First-principles data

crystal; space group; system; functional; remark; result; lab value
wurtzite InP; P63mc, no. 186; (11-20) surface plane, d_slab = 4.2 Å; MACE-MPA-0+D3(BJ) (machine-learned potential); -; surface energy per unit area 0.65 J/m²; InP (F-43m): surface energy = 0.86 J/m² ((110) face, fracture surface energy)
ordered GaTe0.5Se0.5; P3m1, no. 156; -; HSE06@PBE; -; computed energy band gap 0.93 eV; GaTe0.5Se0.5 (alloy, monoclinic, C2/m): band gap = 1.8 eV (nanostructure, photoluminescence)
Ba2Bi2O2Se3; C2/m, no. 12; -; SevenNet-l3i5 (machine-learned potential); without LO-TO splitting; ω_max(Γ) 514 cm-1; -
Si2N2O; Cmc21; (010) surface, 11.1 Å film; HSE06@PBE; -; conduction band minimum below the vacuum level 2.99 eV; -
Rh2O3; R-3c, no. 167; -; revPBE; doubtful: it includes the strain energy of another functional's geometry; enthalpy of formation -0.45 eV per atom; Rh2O3 (phase not stated): formation enthalpy = -91.5 kcal/mol (298 K)
zinc-blende Si0.5Ge0.5; -; (110) surface plane, 5.9 Å film with H-terminated surfaces; r2SCAN+rVV10; -; conduction band minimum below the vacuum level 3.11 eV; -
LaSO; Cmce, no. 64; (110) surface plane, d_slab = 10.7 Å; DFT-PBE; -; ionization potential (IP) 3.50 eV; -
ordered GaAl0.5In0.5AsBi; Pm, no. 6; -; DFT-PBEsol; -; average distance from Bi to its 4 nearest neighbors 2.719 Å; -
ordered Hf0.25Ti0.75Si0.5Ge0.5; Pm, no. 6; -; DFT-PBE; doubtful: the average over energy may be far from the value at the Fermi level itself, and can even change the other way; electronic density of states near the Fermi level (within about 0.4 eV) 0.472 states/eV per atom; -
scheelite-type YVO4; -; (001) surface plane, d_slab = 5.6 Å; DFT-PBEsol; -; conduction band minimum below the vacuum level 4.14 eV; -
CsRbAgSbCl6; F-43m, no. 216; arsenic-on-antimony substitution, 1 of 4 replaced; vdW-DF-C09; -; energy of substitution 0.50 eV; -
rutile VO2; -; (100) surface plane, d_slab = 6.8 Å; DFT-PBEsol; -; electronic density of states near the Fermi level (within about 0.2 eV) 0.396 states/eV per atom; -
SnGe3; P-3m1; (10-10) surface, 10.8 Å film, hydrogen-capped; DFT-PBEsol; -; ionization potential (IP) 4.25 eV; -
AgAu4In5; Pm, no. 6; -; PET-MAD-S 1.6 (machine-learned potential); -; "Hill shear modulus 11.60 GPa; VRH-averaged elastic modulus E 32.59 GPa; highest phonon frequency at q = 0 for the cell used in the calculation 165.2 cm-1; ν_VRH 0.404; v_L (polycrystal) 2.555 km s⁻¹; polycrystalline shear wave velocity 1.024 km s⁻¹"; -
ordered SnS0.5Se1.5; P3m1, no. 156; -; HSE06@PBE; -; "computed largest E_g near the Fermi energy 1.215 eV; computed occupied-unoccupied gap 1.215 eV"; -
ordered Hf0.5ZrTi0.5N; Amm2, no. 38; oxygen-on-nitrogen substitution (next to 2 Hf, 2 Ti and 2 Zr), 1 of 8 replaced; MACE-MPA-0 (machine-learned potential); -; energy of substitution -1.58 eV; -